Simulation summary

Within DFT-HSE06, tetragonal Pt$_{2}$AuCu (P4/mmm, tetragonal) (using the Ni$_{2}$AuCu cell parameters) is found to have a softest optical mode frequency at q = 0 (negative if unstable) of 129.4 cm-1.

MoRu2 (Cmcm) was studied in r2SCAN+rVV10, where its cell volume per atom equals 14.1 Å³ per atom.

Experimentally, unstrained ZnS (zincblende, F-43m) has a band gap of 3.7 eV (300 K). Within DFT (LDA), 15R-ZnS ((0001)-plane biaxial strain: +1.5%) (remark: doubtful: a label or description may not fit the structure that was computed) is found to have a calculated E$_{g}$ (direct) of 1.878 eV.

Within SevenNet-l3i5 (machine-learned potential), tetragonal Sr$_{2}$TiGaN (P4/mmm, tetragonal) is found to have a C$_{44}$ of 34.38 GPa, a Poisson's ratio (Hill) of 0.365, a longitudinal wave velocity of the polycrystalline aggregate of 4.261 km s⁻¹, a transverse acoustic velocity v$_{T}$ in polycrystalline form of 1.966 km s⁻¹ and a Debye temperature from elastic constants of 228.6 K.

trigonal Al$_{3}$Co$_{2}$ (P-3m1, trigonal) was studied in DFT-HSE06, where its C$_{33}$ equals 311.1 GPa, its C$_{44}$ equals 77.89 GPa, its Poisson's ratio (Hill) equals 0.272, its longitudinal wave velocity of the polycrystalline aggregate equals 7.305 km s⁻¹, its transverse acoustic velocity v$_{T}$ in polycrystalline form equals 4.088 km s⁻¹ and its Debye temperature from elastic constants equals 573.9 K.

Within PET-OMat-S (machine-learned potential), monoclinic CrMoAu$_{10}$ (C2/m, monoclinic) is found to have a cell volume per atom of 17.3 Å³ per atom.

Within LDA+SOC, tetragonal Fr$_{2}$CsH$_{3}$ (I4/mmm, tetragonal) is found to have a bulk elastic modulus of 12 GPa.

tetragonal Mn$_{2}$CuGe (P4/mmm, tetragonal) was studied in HSEsol (remark: doubtful: it relaxed to a cell whose proportions differ from the given one's by over 8%; without LO-TO splitting), where its maximum zone-center phonon frequency (no LO-TO splitting) equals 236 cm-1.

Within HLE16, trigonal Cs$_{2}$PdF$_{6}$ (P-3m1, trigonal) is found to have a calculated electronic band gap of 2.17 eV.

Within DFT-PBEsol, trigonal Ga$_{4}$Al$_{2}$N$_{3}$P$_{3}$ (P3m1, trigonal) is found to have an E$_{f}$ of -0.46 eV/atom.

Within PET-MAD-S 1.6+D3(BJ) (machine-learned potential), fluorite ThO$_{2}$ ([111] axis strained uniaxially by -1.5%) is found to have a strain energy of 1.544 meV/atom and a tension-positive uniaxial stress of -2.255 GPa.

Measurements on VO2 (P21/c) find a density of 4.68 g/cm³. hexagonal VO$_{2}$ (P6$_{3}$/mmc, hexagonal) was studied in r2SCAN+D3(BJ), where its ρ equals 4.470 g/cm^3, its average nearest-neighbor distance equals 1.932 Å, its unit-cell edge length a equals 2.719 Å, its c lattice constant equals 9.626 Å and its mean distance between the oxygen site and the 3 closest atoms equals 1.932 Å.

Within DFT-PBEsol, tetragonal CaHfN$_{2}$ (P4/nmm, tetragonal) is found to have a softest optical mode frequency at q = 0 (negative if unstable) of -43.11 cm-1, an average ε$_{∞}$ of 6.779, a long-wavelength refractive index n$_{∞}$ averaged over polarisation directions of 2.604 and a refractive index difference n$_{e}$ − n$_{o}$ of -0.002.

Within SOGGA, trigonal CdHg$_{5}$S$_{4}$Te$_{2}$ (P3m1, trigonal) ([11-20] axis strained uniaxially by +3%) is found to have a cell volume per atom of 28.0 Å³ per atom.

Within PET-OMat-S (machine-learned potential), Sr2LaSi6 (P6/mmm) is found to have a cell volume per atom of 22.6 Å³ per atom.

Experiment gives CaPtAl (Pnma) a volume of 19.82 Å³/atom (293 K, diffraction). Within HSE12s, CaPtAl (P-62m) is found to have a cell volume per atom of 19.8 Å³ per atom.

rhombohedral H$_{3}$OCl (R3m, rhombohedral) was studied in HSE06+D3, where its highest Γ-point phonon frequency of the simulation cell equals 3097 cm-1.

In experiments on Mo (Im-3m), the resistivity is 5.2 μΩ cm (bulk). Mo was studied in DFT-r2SCAN, where its resistivity ρ at 300 K equals 5.4 micro-ohm cm.

Within PET-OMat-S (machine-learned potential), Sn2Ge4Si3C3 (Cm) is found to have an E$_{f}$ of 0.58 eV/atom.

La2ScSnN (P4/mmm) (on the lattice of La2YSnN) was studied in DFT-r2SCAN, where its ρλ along the c-axis equals 13.10 10⁻¹⁶ Ω m².

Measurements on unstrained Nb (Im-3m) find a plasma energy of 7.21 eV (from infrared Drude fit, optical), a plasma energy of 7.91 eV (from infrared Drude fit, optical) and a product of resistivity and mean free path of 3.7 10⁻¹⁶ Ω m² (the empirical constant of Goodman and Kuhn). Nb (Im-3m) (-1% biaxial strain in the (001) plane) was studied in SG4, where its density of electronic states g(E) within roughly 0.2 eV on either side of the Fermi level equals 1.483 states/eV per atom, its avg. Fermi velocity v$_{F}$ equals 5.725 10⁵ m/s, its unscreened plasma energy averaged over polarisation directions equals 9.464 eV, its ω$_{p}$ (basal plane) equals 9.516 eV, its Drude plasma energy ħω_p along the c axis equals 9.358 eV and its direction-averaged ρλ equals 3.815 10⁻¹⁶ Ω m².

Within optB88-vdW, hexagonal ordered W$_{0.75}$Mo$_{0.25}$Se$_{2}$ (P-6m2, hexagonal) ((0001)-plane biaxial strain: -2.4%) is found to have a calculated electronic band gap of 1.01 eV.

Within r2SCAN+D4, orthorhombic GaAl$_{3}$P$_{3}$Sb (Pmm2, orthorhombic) (remark: doubtful) is found to have an electron effective mass m* of 0.30 m_0.

monoclinic HgMoO$_{4}$ (C2/c, monoclinic) ([100] axis strained uniaxially by +0.8%) was studied in WC, where its calculated E$_{g}$ (direct) equals 2.121 eV.